First-principles data

We ran r2SCAN meta-GGA on the (101) surface plane of tetragonal LiMg4HgSi (P4/mmm, tetragonal) and found that its E_surf is 0.7 J/m2. We ran r2SCAN meta-GGA on the (111) surface plane of tetragonal Mn2Si (P4/nmm, tetragonal) and found that its electron work function is 4.4 eV. We ran strained cells' stresses (r2SCAN) on spinel ZnGa2O4 (Fd-3m) (temperature: 300, bands: hse06, carriers: electrons, doping: 19) and found that its P-wave modulus M as provided to AMSET is 314 GPa. We ran HSE06 hybrid DFT on orthorhombic CaNb2O4 (Pbcm, orthorhombic) and found that its electronic contribution to the dielectric constant is 7.73, its frequency of the lowest Γ-point optical mode is 34 cm⁻¹ and its maximum phonon frequency ω_max at Γ (with NAC) is 745 cm⁻¹. We ran r2SCAN+rVV10 on orthorhombic SrZnSb2 (Pnma, orthorhombic) and found that its atomic volume is 28 Å³ per atom. Experimentally, it has a volume of 28.08 Å³/atom (diffraction). We ran r2SCAN meta-GGA on the (104) surface plane of tetragonal ordered PtSe0.25S0.75 (P-4m2, tetragonal) (remark: may be polar) and found that its E_surf is 1.0 J/m2. When WMo2O6 (P321) is calculated with r2SCAN+U, the shear modulus is 83 GPa and the Young's modulus is 218 GPa. When α-Si3N4 (P31c) is calculated with G0W0@r2SCAN, the offset of the lowest direct bandgap above the fundamental bandgap in one-shot GW before excitonic corrections is 0.07 eV. When rhombohedral Sr4IrO6 (R-3c, rhombohedral) is calculated with r2SCAN meta-GGA, the shear modulus is 51 GPa and the Young's modulus is 133 GPa. When the (001) surface of Sc4Se3S2 (C2/m) is calculated with r2SCAN+rVV10, the E_surf is 0.7 J/m2. We ran DD-RSH-CAM with spin-orbit coupling on orthorhombic ordered Sn0.5Ge0.5S (Pmn2_1, orthorhombic) and found that its calculated bandgap is 1.1 eV. When NiAs-type aluminium arsenide (P6_3/mmc, hexagonal) is calculated with r2SCAN meta-GGA, the shear modulus is 42 GPa and the Young's modulus is 110 GPa. Measurements on AlAs (F-43m) find a shear modulus of 44 GPa and a Young's modulus of 116 GPa. We ran HSE06 hybrid DFT on monoclinic lithium metagallate (Cm, monoclinic) and found that its calculated lowest direct bandgap is 3.48 eV and its D_calc is 4.21 g/cm^3. As measured, LiGaO2 (orthorhombic, Pna21) has a band gap of 5.6 eV. As measured, LiGaO2 (orthorhombic, point group mm2, Pna21) has a density of 4.187 g/cm³ (single crystal). We ran a photodiode's simulation (drift-diffusion, with HSE06's gap and carriers and r2SCAN's spectrum) on Ge3O3N2 (Cmc21) (wavelength: 248, thickness: 2000, diameter: 50, bias: 3, gap: HSE06, bands: hse06) and found that its PD bandwidth is 4.62 GHz, its photodiode quantum efficiency (QE) at 248 nm is 100 %, its bandwidth-efficiency product is 4.62 GHz and its photodiode saturation current density is 536.8 A/cm². When Pb2LaCu3O7 (Pmmm) is calculated with r2SCAN meta-GGA, the formation energy per atom is -1.4 eV/atom. When the (11-22) surface plane of trigonal HgGa2 (P-3m1, trigonal) is calculated with r2SCAN+rVV10 (remark: perhaps lowered by a distortion), the E_surf is 0.6 J/m2.